Q: What does r²SCAN+rVV10 give for Lu4PNCl4 (P-3m1)?
A: The average volume per atom is 21 Å³ per atom.

Q: What does r²SCAN give for hexagonal Lu6NiCu5Si6 (P-62m)?
A: The average volume per atom is 17 Å³ per atom.

As measured, CuSbS2 (Pnma) has a volume of 20.70 Å³/atom (diffraction).
Task: estimate the HSE06+D3 result for orthorhombic CuSbS2 (Pnma).
Answer: average volume per atom 20 Å³ per atom

Task: estimate the r²SCAN result for tetragonal AuAlSiSe4 (I-4).
Answer: average volume per atom 24 Å³ per atom

In the lab, NbOCl3 (P-421m) shows a volume of 23.43 Å³/atom (diffraction).
Task: estimate the r²SCAN result for orthorhombic NbOCl3 (Ama2).
Answer: average volume per atom 28 Å³ per atom

Q: What does optB86b-vdW give for triclinic PdSe6Br2 (P-1)?
A: The average volume per atom is 26 Å³ per atom.

Q: What does r²SCAN give for rhombohedral Nb2CN (R-3m)?
A: The average volume per atom is 11 Å³ per atom.

When Ca2CdAs2 (Cmc21) is measured, the volume is 25.44 Å³/atom (296 K, diffraction).
Task: estimate the HSE06 result for orthorhombic Ca2CdAs2 (Cmc2_1).
Answer: average volume per atom 26 Å³ per atom